DFT results

At the r2SCAN level, CsW3Cl9 (P-3) shows a lattice constant a of 9.653 Å, a unit cell dimension c of 8.587 Å, a mass density of 4.809 g/cc, a ⟨dNN⟩ of 2.511 Å, a shortest Cs–neighbor distance in the first coordination shell of 3.482 Å and a d_max from Cs to its first coordination shell of 3.485 Å.
According to PBE+U, SrCa3Mn4O12 (Pm) has a lattice constant a of 5.371 Å, a b-axis lattice constant of 7.612 Å, a unit cell dimension c of 5.412 Å and a lattice angle β of the conventional cell of 90.10 °.
According to PBE, K4NaCl5 (C2/m) has a lattice constant a of 14.61 Å, a b-axis lattice constant of 4.391 Å, a unit cell dimension c of 10.80 Å, a mass density of 1.964 g/cc, a ⟨dNN⟩ of 3.050 Å and a lattice angle β of the conventional cell of 119.5 °.
At the r2SCAN level, Ag2Cu2Al (Immm) (ε_biax = -2.4% in the (100) plane) shows a lattice constant a of 2.905 Å, a b-axis lattice constant of 3.590 Å, a unit cell dimension c of 13.62 Å, a mass density of 8.645 g/cc, a ⟨dNN⟩ of 2.620 Å and a shortest Al–neighbor distance in the first coordination shell of 2.710 Å.
According to PBE, Ta2Nb3C5 (R-3m) (ε_biax = +1% in the (0001) plane) has a lattice constant a of 3.199 Å, a unit cell dimension c of 38.53 Å, a mass density of 10.22 g/cc, a ⟨dNN⟩ of 2.242 Å, a shortest Nb–neighbor distance in the first coordination shell of 2.244 Å and a d_max from Nb to its first coordination shell of 2.265 Å.
According to PBEsol, GeSi3O8 (P-4) (ε_biax = +1.6% in the (001) plane) has a lattice constant a of 5.050 Å, a unit cell dimension c of 7.377 Å, a mass density of 2.515 g/cc, a ⟨dNN⟩ of 1.635 Å, a shortest O–neighbor distance in the first coordination shell of 1.626 Å and a d_max from O to its first coordination shell of 1.735 Å.
According to PBE, MgFe6In6 (P6/mmm) has a lattice constant a of 5.307 Å and a unit cell dimension c of 9.224 Å.
At the PBE level, Fe7Co (Im-3m) shows a lattice constant a of 5.682 Å, a mass density of 8.144 g/cc, a ⟨dNN⟩ of 2.460 Å, a shortest Fe–neighbor distance in the first coordination shell of 2.460 Å and a d_max from Fe to its first coordination shell of 2.460 Å.
At the PBE level, wurtzite MgO (P63mc) shows a lattice constant a of 3.312 Å, a unit cell dimension c of 5.113 Å, a mass density of 2.756 g/cc and a ⟨dNN⟩ of 1.990 Å. In the lab, MgO (periclase, Fm-3m) shows a density of 3.6 g/cm³ (specific gravity).
At the r2SCAN level, CdSbS2Br (C2/m) (+1.5% strain applied along the [100] axis) shows a lattice constant a of 13.26 Å, a b-axis lattice constant of 3.930 Å, a unit cell dimension c of 9.776 Å, a mass density of 4.933 g/cc, a ⟨dNN⟩ of 2.598 Å and a shortest S–neighbor distance in the first coordination shell of 2.476 Å. Measurements on CdSbS2Br (C2/m) find a = 12.938 Å (293.15 K, X-ray diffraction, on the paper's own axes).
At the PBE level, LaYCo8B2 (P6/mmm) shows a lattice constant a of 5.061 Å and a unit cell dimension c of 6.849 Å.
At the PBE+D3(BJ) level, O3-nickel dioxide (ε_biax = +2.4% in the (0001) plane) shows a lattice constant a of 2.882 Å, a unit cell dimension c of 14.12 Å, a mass density of 4.450 g/cc, a ⟨dNN⟩ of 1.900 Å, a shortest O–neighbor distance in the first coordination shell of 1.900 Å and a d_max from O to its first coordination shell of 1.900 Å.